First-principles data

PET-OMat-S (machine-learned potential) run on AgIrMoTa in Pmm2 finished: bulk modulus B = 218 GPa
GW (G0W0 from LDA) run on MgKAs in P4/nmm, with the lattice vectors of KMgSb finished: computed Eg (direct) = 1.129 eV
LAK run on LuRh2Mn in Fm-3m finished: DOS within ~0.2 eV of EF = 0.355 states/eV per atom, Fermi velocity averaged over the Fermi surface = 4.647 10⁵ m/s, DOS spin polarization near EF = 29.50 %, highest spin moment of any atom = 3.978 μ_B
PBE0 run on GaInN2 in P3m1 finished: computed Eg = 1.95 eV [observed: In0.5Ga0.5N (alloy, wurtzite, P63mc): band gap 1.75 eV (film, 295 K, optical absorption)]
GGA-PBEsol run on AlSc3N4 in C2/m, (001) biaxial strain, ε = -2.4% finished: volume = 10.1 Å³ per atom
r²SCAN run on Nb2NaCsO6 in P4/mmm finished: ρ = 5.529 g/cm3, average nearest-neighbor distance = 2.180 Å, a-axis lattice constant = 5.715 Å, lattice constant c = 4.024 Å, mean bond length between the Na site and its 12 nearest neighbours = 2.823 Å
r²SCAN run on Sn2Au2CoIn in Immm (remark: doubtful: it relaxed to a cell whose proportions differ from the given one's by over 8%) finished: volume = 20.1 Å³ per atom
LAK run on CSi2O6 in C2 finished: direction-averaged hole mass mh (harmonic mean) = 2.774 mₑ
GGA-PBEsol run on NiMn3N in Pm-3m finished: average nearest-neighbor distance = 2.020 Å, a-axis lattice constant = 3.732 Å, mean bond length between the Ni site and its 12 nearest neighbours = 2.639 Å [observed: a = 3.886 Å (295 K)]
GGA-PBEsol run on beta-PbF2 finished: computed Eg = 4.31 eV [observed: band gap 5.0 eV (cubic)]
HSE run on Mg3Se2Te in P3m1, +1.5% biaxial strain in the (0001) plane, other dimensions held finished: computed Eg (direct) = 2.535 eV
GGA-PBEsol run on AuIrLi in Imma, -3.6% strain applied along the [100] axis finished: mean lateral strain ε_lat = 1.127 %
GGA-PBEsol run on SnGeSi2O8 in Pm, (001) biaxial strain, ε = -2% finished: volume = 9.1 Å³ per atom
MACE-MPA-0 (machine-learned potential) run on NiPtScSi2 in I4mm finished: ΔEf = -0.77 eV atom⁻¹
GGA-PBE run on Ga2SbAs in P3m1, (0001) biaxial strain, ε = +1% finished: total energy per atom referenced to zero strain = 1.742 meV atom⁻¹, average in-plane stress (σxx + σyy)/2 (tensile > 0) = 1.126 GPa
GGA-PBEsol run on Zn4MgO5 in I-4m2, -0.75% strain applied along the [001] axis finished: volume = 11.8 Å³ per atom
GGA-PBE run on Sr4AgCuO8 in C2/m, -4.5% biaxial strain in the (001) plane, other dimensions held finished: average nearest-neighbor distance = 2.043 Å, shortest center-to-vertex distance in the O coordination polyhedron = 1.899 Å, distance from oxygen to the furthest atom in its first coordination sphere = 2.052 Å
r²SCAN run on Ga2O3 in R-3c, on the lattice of Al2O3 finished: bulk modulus B = 397 GPa [observed: unstrained Ga2O3 (R-3c): bulk modulus 220 GPa (powder, synchrotron X-ray diffraction in a diamond-anvil cell)]
PET-OMat-S (machine-learned potential) run on V3Al3P8 in R3 finished: bulk modulus B = 56 GPa
GFN1-xTB (tight binding) run on Al5PAs4 in R3m finished: volume = 21.6 Å³ per atom
GFN1-xTB (tight binding) run on In2GaAlP4 in P-4m2, +0.5% biaxial strain in the (001) plane finished: volume = 23.9 Å³ per atom
vdW-DF-cx run on MgCdSnGeO6 in R3, +1.5% biaxial strain in the (0001) plane finished: average electron effective mass = 0.20 mₑ
PET-MAD-S 1.6 (machine-learned potential) run on TiWO5 in I4mm finished: wavenumber of the lowest-lying optical phonon at the Brillouin zone centre (negative if imaginary) = -176.6 1/cm
PET-OMat-S (machine-learned potential) run on HfZrO4 in P-4m2, at 6 GPa finished: volume = 11.0 Å³ per atom